Simulation summary

Crystal; Symmetry; System; Theory; Remark; Result; experiment
Hf4SiGe3S4; I-42m; -; PET-OMAD-S (machine-learned potential); -; "shear modulus (Hill average) 76.42 GPa; Young's modulus (Hill average) 192.2 GPa; highest zone-centre vibration of the computed cell 329.9 cm⁻¹; energy of mixing from HfSiS and HfGeS in the P4/nmm structure 3.247 meV/atom; Poisson's ratio (Hill average) 0.257; longitudinal speed of sound in a polycrystal 5.097 km/s"; -
B1 calcium oxide; -; -; GGA-PBE; -; "shear modulus (Hill average) 75.50 GPa; Young's modulus (Hill average) 182.9 GPa; elastic constant C11 204.1 GPa; elastic constant C12 56.41 GPa; elastic constant C44 76.63 GPa; highest zone-centre vibration of the computed cell 382.0 cm⁻¹"; shear modulus = 76.1 GPa (polycrystal, 298 K), Young's modulus = 200 GPa (ceramic), C11 = 226.2 GPa (B1, single crystal, 295 K), C12 = 60 GPa (lime, single crystal, 298 K), C44 = 81 GPa (NaCl type, single crystal, 298 K)
Ga2PN; P3m1; -; PET-OMAD-S (machine-learned potential); -; "shear modulus (Hill average) 55.77 GPa; Young's modulus (Hill average) 142.8 GPa; elastic constant C11 176.3 GPa; elastic constant C12 68.07 GPa; elastic constant C13 62.60 GPa; elastic constant C33 245.0 GPa"; -
Mo2TaTi; P4mm; -; EAM (force field); -; "shear modulus (Hill average) 85.17 GPa; Young's modulus (Hill average) 223.6 GPa; elastic constant C11 292.9 GPa; elastic constant C12 155.4 GPa; elastic constant C13 154.3 GPa; elastic constant C33 276.5 GPa"; -
δ-titanium nitride; -; -; GFN1-xTB (tight binding); -; "shear modulus (Hill average) 102.7 GPa; Young's modulus (Hill average) 269.0 GPa; elastic constant C11 372.9 GPa; elastic constant C12 167.0 GPa; elastic constant C44 102.5 GPa; Poisson's ratio (Hill average) 0.310"; shear modulus = 210 GPa (polycrystal, 298 K), Young's modulus = 440 GPa, C11 = 625 GPa (cubic), C12 = 165 GPa (cubic), C44 = 163 GPa (cubic), Poisson's ratio = 0.19 (cubic)
A15 trichromium silicide; -; -; PET-OMAD-S (machine-learned potential); -; "shear modulus (Hill average) 156.6 GPa; Young's modulus (Hill average) 387.1 GPa; elastic constant C11 480.4 GPa; elastic constant C12 126.3 GPa; elastic constant C44 144.3 GPa; Poisson's ratio (Hill average) 0.236"; shear modulus = 137 GPa, Young's modulus = 351 GPa, C11 = 415.5 GPa (single crystal, ultrasonic wave speeds), C12 = 98.7 GPa, C44 = 128.7 GPa (single crystal, ultrasonic wave speeds), Poisson's ratio = 0.286
NaAs3; R-3m; -; PET-MAD-S 1.6 (machine-learned potential); doubtful: the cell is unstable against strain in DFT; "shear modulus (Hill average) 1.98 GPa; Young's modulus (Hill average) 5.62 GPa; elastic constant C11 17.30 GPa; elastic constant C12 12.11 GPa; elastic constant C13 6.15 GPa; elastic constant C33 19.34 GPa"; -
Cd4TeSe3; Cm; -; PET-OMAD-S (machine-learned potential); -; "shear modulus (Hill average) 14.18 GPa; Young's modulus (Hill average) 38.70 GPa; highest zone-centre vibration of the computed cell 179.6 cm⁻¹; energy of mixing from CdSe and CdTe in the P63mc structure 12.23 meV/atom; Poisson's ratio (Hill average) 0.364; longitudinal speed of sound in a polycrystal 3.410 km/s"; -
L12 Pb3Na; -; -; PET-OMAD-S (machine-learned potential); -; "shear modulus (Hill average) 13.39 GPa; Young's modulus (Hill average) 35.47 GPa; elastic constant C11 45.71 GPa; elastic constant C12 27.59 GPa; elastic constant C44 17.40 GPa; Poisson's ratio (Hill average) 0.324"; -
antifluorite K2PtCl6; Fm-3m; -; r²SCAN; -; "shear modulus (Hill average) 9.72 GPa; Young's modulus (Hill average) 24.75 GPa; elastic constant C11 27.96 GPa; elastic constant C12 13.24 GPa; elastic constant C44 11.72 GPa"; -
brucite MgH2O2; P-3m1; -1% uniaxial strain along [11-20]; PBE+D3(BJ); -; "shear modulus (Hill average) 43.67 GPa; Young's modulus (Hill average) 104.9 GPa; energy relative to the unstrained cell 0.452 meV/atom; uniaxial stress, positive in tension -1.556 GPa; Poisson's ratio (Hill average) 0.202"; unstrained MgH2O2 (P-3m1): shear modulus = 33.4 GPa (Brillouin elastic constants)
GaSrSiH; P3m1; (0001)-plane biaxial strain: +1.2%; GGA-PBEsol; -; "shear modulus (Hill average) 43.93 GPa; Young's modulus (Hill average) 102.3 GPa; elastic constant C11 143.0 GPa; elastic constant C12 29.21 GPa; elastic constant C13 22.32 GPa"; -
TaSi2C3; I-4m2; -; PET-OMAD-S (machine-learned potential); -; "shear modulus (Hill average) 81.58 GPa; Young's modulus (Hill average) 216.3 GPa; elastic constant C11 383.2 GPa; elastic constant C12 77.82 GPa; elastic constant C13 151.1 GPa; elastic constant C33 335.8 GPa"; -
germanium carbide; R-3m; +2.4% axial strain in the [0001] direction; GGA-PBEsol; -; "shear modulus (Hill average) 128.7 GPa; Young's modulus (Hill average) 298.4 GPa; elastic constant C11 374.3 GPa; elastic constant C12 66.34 GPa; elastic constant C13 20.10 GPa"; -
ZnLi2Ge; F-43m; -; PET-OMAD-S (machine-learned potential); -; "shear modulus (Hill average) 32.53 GPa; Young's modulus (Hill average) 80.55 GPa; elastic constant C11 71.67 GPa; elastic constant C12 41.00 GPa; elastic constant C44 53.53 GPa; Poisson's ratio (Hill average) 0.238"; -
Mo2Nb; I4/mmm; -; PET-MAD-S 1.6 (machine-learned potential); -; "shear modulus (Hill average) 77.82 GPa; Young's modulus (Hill average) 202.1 GPa; elastic constant C11 304.5 GPa; elastic constant C12 98.97 GPa; elastic constant C13 100.7 GPa; elastic constant C33 293.4 GPa"; -